Calculated properties

With GAM, we obtain for CrSi2 (Fddd, orthorhombic) (remark: without LO-TO splitting) a highest-frequency Γ mode without LO–TO splitting of 573 cm⁻¹. In the lab, CrSi2 (P6222) shows a highest zone-centre phonon of 456 cm⁻¹ (the highest Raman-active mode, at 295 K, by Raman spectroscopy, on a single crystal).

With PET-OMAD-S (machine-learned potential), we obtain for CdHg2MgS4 (I-42m, tetragonal) (remark: without LO-TO splitting) a highest-frequency Γ mode without LO–TO splitting of 334 cm⁻¹.

With r2SCAN meta-GGA, we obtain for Sr3Sc2O7 (I4/mmm) (on the lattice of Ba3Sc2O7) (remark: without LO-TO splitting) a highest-frequency Γ mode without LO–TO splitting of 504 cm⁻¹.

With r2SCAN meta-GGA, we obtain for Pb3SiGe4 (R3m) (remark: without LO-TO splitting) a highest-frequency Γ mode without LO–TO splitting of 408 cm⁻¹.

Calculations on CInLaN2O2 (P3m1, trigonal) (in the unit cell of LaYCN2O2) with r2SCAN meta-GGA (remark: without LO-TO splitting) yield a highest-frequency Γ mode without LO–TO splitting of 2068 cm⁻¹.

Calculations on ε-InSe (biaxial ε∥ = -1.2%, (0001) plane) with rev-vdW-DF2 (remark: without LO-TO splitting) yield a highest-frequency Γ mode without LO–TO splitting of 223 cm⁻¹. In experiments on unstrained InSe (P-6m2), the highest zone-centre phonon is 226 cm⁻¹ (Raman scattering).

Calculations on Y2H2ClI3 (P3m1) with r2SCAN+D3(BJ) (remark: without LO-TO splitting) yield a highest-frequency Γ mode without LO–TO splitting of 998 cm⁻¹.

Calculations on Ca5Se4Te (Immm, orthorhombic) with PET-OMat-S+D3(BJ) (machine-learned potential) (remark: without LO-TO splitting) yield a highest-frequency Γ mode without LO–TO splitting of 244 cm⁻¹.

With r2SCAN meta-GGA, we obtain for ScB4N5 (I-4m2) (on the lattice of AlB4N5) (remark: without LO-TO splitting) a highest-frequency Γ mode without LO–TO splitting of 1222 cm⁻¹.

With HSE06 hybrid DFT, we obtain for Ga2Zr (P6/mmm, hexagonal) ([0001], [11-20] shear strain component = +4.5%) (remark: without LO-TO splitting) a highest-frequency Γ mode without LO–TO splitting of 301 cm⁻¹.

With HISS, we obtain for Cl6Rb3Y (R-3, rhombohedral) (in the unit cell of Rb3LaCl6) (remark: without LO-TO splitting) a highest-frequency Γ mode without LO–TO splitting of 253 cm⁻¹.

With PET-OMAD-S (machine-learned potential), we obtain for Cd2MgS4Zn (P-42m, tetragonal) (remark: without LO-TO splitting) a highest-frequency Γ mode without LO–TO splitting of 340 cm⁻¹.

Calculations on CoGeN2 (P6_3/mmc, hexagonal) with N12 (remark: without LO-TO splitting) yield a highest-frequency Γ mode without LO–TO splitting of 716 cm⁻¹.

Calculations on ZrPdNiGa (F-43m) with SevenNet-0 (machine-learned potential) (remark: without LO-TO splitting) yield a highest-frequency Γ mode without LO–TO splitting of 165 cm⁻¹.

With r2SCAN meta-GGA, we obtain for MnMo2Ta (Immm, orthorhombic) (remark: without LO-TO splitting) a highest-frequency Γ mode without LO–TO splitting of 265 cm⁻¹.

Calculations on MgO (I4/m, tetragonal) with r2SCAN meta-GGA (remark: without LO-TO splitting) yield a highest-frequency Γ mode without LO–TO splitting of 682 cm⁻¹. When MgO (rocksalt, Fm-3m) is measured, the highest zone-centre phonon is 396.5 cm⁻¹ (single crystal, 295 K, infrared reflectance).

With GGA-PBEsol, we obtain for MgN4Y2Zr (I-42m, tetragonal) (remark: without LO-TO splitting) a highest-frequency Γ mode without LO–TO splitting of 670 cm⁻¹.

With GGA-PBEsol, we obtain for GaAl3P3Sb (Amm2) (remark: without LO-TO splitting) a highest-frequency Γ mode without LO–TO splitting of 412 cm⁻¹.

With GGA-PBEsol, we obtain for AlGaSb2 (P-4m2, tetragonal) (remark: without LO-TO splitting) a highest-frequency Γ mode without LO–TO splitting of 325 cm⁻¹.

With PET-OMat-S (machine-learned potential), we obtain for Cd5Hg2S6Se (Imm2, orthorhombic) (uniaxial strain ∥ [100]: +1%) (remark: without LO-TO splitting) a highest-frequency Γ mode without LO–TO splitting of 266 cm⁻¹.

Calculations on hcp Ru (P6_3/mmc, hexagonal) with r2SCAN meta-GGA (remark: without LO-TO splitting) yield a highest-frequency Γ mode without LO–TO splitting of 260 cm⁻¹.

With GGA-PBEsol, we obtain for F6PbPt (R-3, rhombohedral) (remark: without LO-TO splitting) a highest-frequency Γ mode without LO–TO splitting of 580 cm⁻¹.

With PET-OMat-S (machine-learned potential), we obtain for NV3 (P6_322, hexagonal) (in the unit cell of W3N) (remark: without LO-TO splitting) a highest-frequency Γ mode without LO–TO splitting of 563 cm⁻¹.

With HSE06 hybrid DFT, we obtain for B11 CuTi ([100], [001] shear strain component = +3%) (remark: without LO-TO splitting) a highest-frequency Γ mode without LO–TO splitting of 322 cm⁻¹.